First-principles data

## CaLa2Mg (space group P4/mmm), with the lattice vectors of CaLa2Zn
GGA-PBEsol results
avg. NN distance rNN: 3.373 Å
Mg-site bond length averaged over the 8 nearest neighbours: 3.285 Å

## Mg4Cu2SnGe (space group P-6m2)
DFT-LDA results
electronic density of states near the Fermi level (within about 0.2 eV): 0.360 states/eV per atom

## V2SiMoC4 (space group P3m1), -1% isotropic strain within the (0001) plane
SCAN+rVV10 results
electronic density of states near the Fermi level (within about 0.2 eV): 0.438 states/eV per atom
E_strained − E_unstrained: 2.518 meV per atom
average in-plane stress (tensile positive): -3.459 GPa

## AlMo4 (space group I4/m)
PET-MAD-S 1.6 (machine-learned potential) results
GH: 101.1 GPa
Young's modulus E in the Hill approximation: 257.8 GPa
C11: 330.2 GPa
C12: 113.3 GPa
C13: 122.3 GPa
C33: 340.9 GPa

## Pb2SSe (space group I41/amd), external pressure of 3 GPa
DFT-LDA results
remark: without LO-TO splitting
highest optical phonon frequency at Γ: 207 1/cm

## LiI (space group P63/mmc)
r2SCAN meta-GGA results
remark: doubtful: two programs disagree under PBEsol
minimum optical phonon frequency ω_min at the Γ point (imaginary modes negative): -114.2 1/cm

## ZnS (space group R3m), (0001) biaxial strain, ε∥ = +4.5%, ε⊥ = 0
r2SCAN meta-GGA results
remark: without LO-TO splitting
highest optical phonon frequency at Γ: 315 1/cm
experiment: unstrained ZnS (F-43m): highest zone-centre phonon 277 cm⁻¹ (Raman scattering at room temperature)

## SrCdSn2O6 (space group R3)
r2SCAN meta-GGA results
remark: doubtful
hole conductivity effective mass (directional harmonic mean): 2.518 m0

## CsRb2AsF6 (space group R3)
HSE06 hybrid DFT results
remark: doubtful: two programs disagree under PBEsol
unit-cell edge length c: 16.20 Å

## Ge2SSeTe2 (space group Imm2)
GGA-PBEsol results
minimum optical phonon frequency ω_min at the Γ point (imaginary modes negative): 38.48 1/cm

## Ca8Zn3Ag (space group P422)
HSE06 hybrid DFT results
average volume per atom: 32.2 Å3/atom

## KNbO3 (space group P4mm)
r2SCAN meta-GGA results
computed bandgap energy: 2.00 eV